* cubic K2SeBr6 (potassium hexabromoselenate) (Fm-3m, cubic), at p = 1 GPa: PBE+D3 cell volume per atom 30.8 Å³ per atom; vs experiment: K2SeBr6 (Fm-3m) at ambient pressure: volume 30.91 Å³/atom (diffraction)
* orthorhombic CdZn11 (Pmm2, orthorhombic): SevenNet-0 (machine-learned potential) cell volume per atom 15.8 Å³ per atom
* tetragonal Cu3MnSb2 (P4mm, tetragonal): MACE-MPA-0 (machine-learned potential) cell volume per atom 17.0 Å³ per atom
* cubic NdS (neodymium monosulfide) (Fm-3m, cubic): CHGNet 0.3.0 (machine-learned potential) cell volume per atom 23.8 Å³ per atom; vs experiment: volume 23.33 Å³/atom (diffraction)
* trigonal Ag2AuAl (P3m1, trigonal), at p = 2.5 GPa: DFT (PBEsol) cell volume per atom 16.2 Å³ per atom
* monoclinic Li6S2HCl (C2, monoclinic): PET-OMat-S (machine-learned potential) cell volume per atom 17.1 Å³ per atom
* tetragonal Li6SiWTe8 (P-42m, tetragonal), +0.8% biaxial strain parallel to (001): DFT (PBE) cell volume per atom 37.0 Å³ per atom
* orthorhombic Al4PAs3 (Amm2, orthorhombic): PET-MAD-S 1.6 (machine-learned potential) cell volume per atom 22.3 Å³ per atom
* tetragonal ZrTaC2 (P4/mmm, tetragonal), -1.6% biaxial strain parallel to (001): PET-MAD-S 1.6 (machine-learned potential) cell volume per atom 11.7 Å³ per atom
* ilmenite-type zinc metastannate: SevenNet-l3i5 (machine-learned potential) cell volume per atom 11.9 Å³ per atom
* Al5C3N (P63/mmc): PET-MAD-S 1.6 (machine-learned potential) cell volume per atom 11.2 Å³ per atom; vs experiment: Al5C3N (P63mc): volume 11.22 Å³/atom (diffraction)
* SrGeAs2 (P3m1): PBE+D3(BJ) cell volume per atom 31.2 Å³ per atom